Computed values

- BaSrCrO₄ [P2₁/m], (010) face, 14.4 Å thick film: DFT-r2SCAN maximum local spin moment 1.570 μ_B
- Mg₂Zr₂Ti [I4/mmm]: DFT-HSE06 theoretical band gap 0.00 eV
- Mn₃Al₂B₂ [Cmmm]: DFT-PBEsol electronic DOS in a window of about ±0.4 eV centered on the Fermi energy 0.659 states/eV per atom, spin polarization near the Fermi level -28.51 %, maximum local spin moment 1.658 μ_B
- CaSn₂O₄ [Imma], Ga dopant on a Sn site (Ga_{Sn}) (6-fold site), substitution level 1/8: DFT-r2SCAN theoretical widest gap in the density of states around EF 1.281 eV, theoretical HOMO-LUMO gap 0.000 eV
- Mg₄PbP₂As₂ [P4/mmm], Si dopant on an As site (Si_{As}) (4-fold site), substitution level 1/8: DFT-PBEsol electronic DOS in a window of about ±0.4 eV centered on the Fermi energy 0.453 states/eV per atom
- Sr2Zn3InGe4 [P-4m2], Si substituting for Ge (site 3 of 3), 25% Si: DFT (LDA) electronic DOS in a window of about ±0.4 eV centered on the Fermi energy 0.251 states/eV per atom
- Pd₄Cu₅ [I4/mmm]: SOGGA atomic volume 12.8 A^3/atom
- Ca₂Ni₂Zn [Immm], (100) face, 6.1 Å thick film: DFT (LDA) (remark: doubtful: it includes the strain energy of another functional's geometry) surface energy γ 1.21 J/m2
- ordered Mg₀.₂Zn₀.₈S₀.₆Te₀.₄ [Cm], neutral Te vacancy (V_{Te}) (next to 1 Mg and 3 Zn), 30 atoms/cell: GW (G0W0@r2SCAN) theoretical widest gap in the density of states around EF 1.977 eV, theoretical HOMO-LUMO gap 1.977 eV
- Sc₃Ag₃TeSe₅ [P31m]: SCAN+rVV10 atomic volume 22.2 A^3/atom
- LuYO4 [Cm], (010) surface, 9.1 Å film: DFT-HSE06 E_vac − E_CBM 1.16 eV
- KIn₂F₇ [Cmmm]: PBE0 theoretical band gap 6.84 eV
- Cs₂MoBr₆ [Fm3̄m], Te dopant on a Br site (Te_{Br}), substitution level 1/24: DFT-r2SCAN spin polarization near the Fermi level 94.78 %, total spin magnetic moment of the cell 7 μ_B, maximum local spin moment 1.663 μ_B
- triclinic CuWO4 [P-1]: DFT-PBEsol (remark: not the ground state) electronic DOS in a window of about ±0.4 eV centered on the Fermi energy 0.209 states/eV per atom, spin polarization near the Fermi level -23.65 %, maximum local spin moment 0.607 μ_B; vs experiment: ordered moment = 0.67 μB (triclinic cuproscheelite, for Cu)
- TiIrAu [C2/m], (100) face, 13.1 Å thick film: optB88-vdW (remark: doubtful: it includes the strain energy of another functional's geometry) surface energy γ 2.09 J/m2
- Ta₃MoN₄ [P2/m]: HISS electronic DOS in a window of about ±0.2 eV centered on the Fermi energy 0.284 states/eV per atom
- ordered Ba₀.₅Sr₀.₅ [Fd3̄m], (001) face, 9.6 Å thick film: DFT-r2SCAN work function Φ 2.40 eV
- Cs₂VCl₄Br₂ [I4/mmm], (100) face, 11.0 Å thick film: DFT-HSE06 theoretical band gap 2.06 eV
- LaTlSeTe [R3m], (112̄0) face, 6.7 Å thick film: GW (G0W0@r2SCAN) theoretical direct band gap 2.879 eV
- Li₂CaI₄ [C2/m]: DFT-PBEsol ΔEf -1.55 eV/atom
- ordered W₂O₃I₂.₅Br₁.₅ [P1]: PET-MAD-S 1.6 (machine-learned potential) (remark: doubtful: it includes the strain energy of another functional's geometry) excess enthalpy over a mechanical mixture of C2/m W₂O₃I₄ and C2/m W₂O₃Br₄ -0.712 meV atom⁻¹
- TiIrZn2 [P21/m], (001) surface, 10.0 Å film: DFT (LDA) work function Φ 4.74 eV
- delafossite PdCoO₂: r2SCAN+SOC electronic DOS in a window of about ±0.4 eV centered on the Fermi energy 0.176 states/eV per atom
- ordered Cd₀.₅Hg₀.₅S [I4̄2d], neutral S vacancy (V_{S}), 32-atom host supercell, chemical potentials taken from the elemental phases: r2SCAN+D3(BJ)+SOC (remark: doubtful: it includes the strain energy of another functional's geometry) formation energy 2.20 eV